Computed values

When BaMnSb₂ (barium manganese antimonide) (I4/mmm, tetragonal) (at a pressure of 4 GPa) is calculated with r2SCAN, the lattice parameter a is 4.372 angstrom, the unit-cell parameter c is 23.85 angstrom, the ρ is 6.350 g/cc, the nearest-neighbor distance averaged over all atoms is 3.005 angstrom, the min. Mn–1NN distance is 2.721 angstrom and the largest Mn–ligand distance in the first coordination shell is 2.721 angstrom. When BaMnSb2 (I4/mmm) at ambient pressure is measured, a = 4.53, c = 24.34 Å (diffraction).
We ran PBEsol on TaVO₅ (tantalum vanadium oxide) (P2/m, monoclinic) and found that its lattice parameter a is 3.823 angstrom, its lattice constant b is 3.659 angstrom, its unit-cell parameter c is 12.51 angstrom, its ρ is 5.931 g/cc, its nearest-neighbor distance averaged over all atoms is 1.825 angstrom and its lattice parameter β (conventional cell) is 93.60 °.
We ran PBEsol on AlVSe₄ (aluminum vanadium selenide) (I4̄, tetragonal) and found that its lattice parameter a is 5.459 angstrom, its unit-cell parameter c is 10.13 angstrom, its ρ is 4.330 g/cc and its nearest-neighbor distance averaged over all atoms is 2.301 angstrom.
We ran PBEsol on InAlGa3Sb5 (Pm) (+3% uniaxial strain along [001]) and found that its lattice parameter a is 7.542 angstrom, its lattice constant b is 4.384 angstrom, its unit-cell parameter c is 18.64 angstrom, its ρ is 5.228 g/cc, its nearest-neighbor distance averaged over all atoms is 2.687 angstrom and its min. Sb–1NN distance is 2.669 angstrom.
When TaFeB3 (Cmcm) is calculated with PBE, the lattice parameter a is 3.226 angstrom, the lattice constant b is 17.88 angstrom and the unit-cell parameter c is 3.038 angstrom.
When WNbP₂Br₂ (P6̄m2, hexagonal) (-1.6% biaxial strain parallel to (0001)) is calculated with rev-vdW-DF2, the lattice parameter a is 3.216 angstrom, the unit-cell parameter c is 12.68 angstrom, the ρ is 7.290 g/cc, the nearest-neighbor distance averaged over all atoms is 2.557 angstrom, the min. Br–1NN distance is 2.651 angstrom and the largest Br–ligand distance in the first coordination shell is 2.651 angstrom.
We ran PBEsol on RuW2NbO8 (Cmmm) (at 9 GPa) and found that its lattice parameter a is 6.803 angstrom, its lattice constant b is 6.844 angstrom, its unit-cell parameter c is 5.518 angstrom, its ρ is 8.914 g/cc, its nearest-neighbor distance averaged over all atoms is 1.952 angstrom and its min. Ru–1NN distance is 1.921 angstrom.
We ran PBE+D3(BJ) on Bi₂Sb₂Se₃Te₃ (R3m, rhombohedral) (+1% biaxial strain parallel to (0001)) and found that its lattice parameter a is 4.248 angstrom, its unit-cell parameter c is 57.65 angstrom, its ρ is 7.084 g/cc, its nearest-neighbor distance averaged over all atoms is 2.991 angstrom, its min. Bi–1NN distance is 2.894 angstrom and its largest Bi–ligand distance in the first coordination shell is 3.066 angstrom.
We ran PBEsol on Mg2CrWO8 (Amm2) and found that its lattice parameter a is 6.353 angstrom, its lattice constant b is 5.650 angstrom, its unit-cell parameter c is 8.471 angstrom, its ρ is 4.505 g/cc and its nearest-neighbor distance averaged over all atoms is 1.764 angstrom.
When antimony sulfoiodide (Pnma, orthorhombic) is calculated with PBE+D3(BJ), the lattice parameter a is 8.430 angstrom, the lattice constant b is 4.057 angstrom, the unit-cell parameter c is 10.09 angstrom, the ρ is 5.402 g/cc, the nearest-neighbor distance averaged over all atoms is 2.709 angstrom and the min. I–1NN distance is 3.120 angstrom. Experiment gives it a = 8.533, b = 4.104, c = 10.142 Å (powder, 300 K, synchrotron XRD, on the paper's own axes) and a density of 5.33 g/cm³ (308 K, X-ray).
We ran PBE on B6P (R-3m) (+1% uniaxial strain along [0001]) and found that its lattice parameter a is 5.985 angstrom, its unit-cell parameter c is 11.97 angstrom, its ρ is 2.571 g/cc, its nearest-neighbor distance averaged over all atoms is 1.774 angstrom, its min. B–1NN distance is 1.750 angstrom and its largest B–ligand distance in the first coordination shell is 1.916 angstrom. As measured, unstrained B6P (R-3m) has a = 5.989, c = 11.859 Å (powder X-ray diffraction). As measured, unstrained B6P (boron carbide type, R-3m) has a density of 2.597 g/cm³ (300 K, X-ray).
We ran PBE on ScGa₃Al₂N₆ (scandium gallium aluminum nitride) (Cm, monoclinic) (+0.75% axial strain in the [100] direction) and found that its lattice parameter a is 11.90 angstrom, its lattice constant b is 3.229 angstrom, its unit-cell parameter c is 7.669 angstrom, its ρ is 4.566 g/cc, its nearest-neighbor distance averaged over all atoms is 1.941 angstrom and its min. Ga–1NN distance is 1.952 angstrom.
We ran PBE on Ge₃Si₅ (P3m1, trigonal) (-1% biaxial strain parallel to (0001)) and found that its lattice parameter a is 3.888 angstrom, its unit-cell parameter c is 13.01 angstrom, its ρ is 3.493 g/cc, its nearest-neighbor distance averaged over all atoms is 2.394 angstrom, its min. Ge–1NN distance is 2.398 angstrom and its largest Ge–ligand distance in the first coordination shell is 2.441 angstrom.
When BaZnOSe (Pm) (+1.5% biaxial strain in the (001) plane) is calculated with PBE, the lattice parameter a is 7.331 angstrom, the lattice constant b is 3.900 angstrom, the unit-cell parameter c is 13.15 angstrom, the ρ is 5.261 g/cc, the nearest-neighbor distance averaged over all atoms is 2.270 angstrom and the min. Zn–1NN distance is 1.882 angstrom.
When wurtzite aluminum nitride is calculated with PBE, the lattice parameter a is 3.136 angstrom, the unit-cell parameter c is 5.028 angstrom, the ρ is 3.179 g/cc and the nearest-neighbor distance averaged over all atoms is 1.906 angstrom. In the lab, it shows a = 3.112, c = 4.982 Å (300 K) and a density of 3.26 g/cm³ (wurtzite, 300 K).
We ran PBE+U on GdCo₄As₂ (gadolinium cobalt arsenide) (P4₂/mnm, tetragonal) and found that its lattice parameter a is 7.297 angstrom and its unit-cell parameter c is 3.704 angstrom.
We ran PBEsol on GeSi3 (P3m1) (at 2 GPa) and found that its lattice parameter a is 3.843 angstrom, its unit-cell parameter c is 19.05 angstrom, its ρ is 3.207 g/cc, its nearest-neighbor distance averaged over all atoms is 2.353 angstrom, its min. Si–1NN distance is 2.344 angstrom and its largest Si–ligand distance in the first coordination shell is 2.401 angstrom.
When cesium hexabromoselenate (Fm3̄m, cubic) (+1.2% axial strain in the [111] direction) is calculated with PBEsol, the lattice parameter a is 10.70 angstrom, the ρ is 4.465 g/cc, the nearest-neighbor distance averaged over all atoms is 2.843 angstrom, the min. Br–1NN distance is 2.578 angstrom, the largest Br–ligand distance in the first coordination shell is 2.578 angstrom and the mean strain normal to the load axis is -0.232 %.
When LiFeMnO₄ (lithium iron manganese oxide) (Imma, orthorhombic) is calculated with PBE, the lattice parameter a is 5.655 angstrom, the lattice constant b is 5.725 angstrom, the unit-cell parameter c is 8.618 angstrom, the ρ is 4.326 g/cc and the nearest-neighbor distance averaged over all atoms is 1.919 angstrom.
When EuBi2O4Br (P4/mmm) (-1.2% biaxial strain in the (001) plane) is calculated with PBE, the lattice parameter a is 3.902 angstrom, the unit-cell parameter c is 9.494 angstrom, the ρ is 8.200 g/cc, the nearest-neighbor distance averaged over all atoms is 2.430 angstrom, the min. Bi–1NN distance is 2.250 angstrom and the largest Bi–ligand distance in the first coordination shell is 2.250 angstrom. In experiments on unstrained EuBi2O4Br (P4/mmm), a = 3.901, c = 9.179 Å (powder X-ray diffraction).
When PtNi₃GeSi₃ (Pm, monoclinic) (-1.2% axial strain in the [010] direction) is calculated with PBEsol, the lattice parameter a is 5.278 angstrom, the lattice constant b is 3.404 angstrom, the unit-cell parameter c is 5.757 angstrom, the ρ is 8.478 g/cc, the nearest-neighbor distance averaged over all atoms is 2.318 angstrom and the min. Pt–1NN distance is 2.365 angstrom.
When SrSnTi₂Se₆ (strontium tin titanium selenide) (P4/mmm, tetragonal) (at a pressure of 6 GPa) is calculated with PBE, the lattice parameter a is 4.874 angstrom, the unit-cell parameter c is 9.748 angstrom, the ρ is 5.563 g/cc, the nearest-neighbor distance averaged over all atoms is 2.634 angstrom, the min. Sr–1NN distance is 3.447 angstrom and the largest Sr–ligand distance in the first coordination shell is 3.492 angstrom.
We ran PBE+U on Sr₃ScVO₆ (strontium scandium vanadium oxide) (C2/c, monoclinic) and found that its lattice parameter a is 9.304 angstrom, its lattice constant b is 9.891 angstrom, its unit-cell parameter c is 6.768 angstrom and its lattice parameter β (conventional cell) is 94.40 °.
We ran r2SCAN on W₂Mo₂GeSi₇ (P4mm, tetragonal) (+1.2% biaxial strain parallel to (001)) and found that its lattice parameter a is 3.262 angstrom, its unit-cell parameter c is 15.66 angstrom, its ρ is 8.260 g/cc, its nearest-neighbor distance averaged over all atoms is 2.579 angstrom, its min. Ge–1NN distance is 2.622 angstrom and its largest Ge–ligand distance in the first coordination shell is 2.701 angstrom.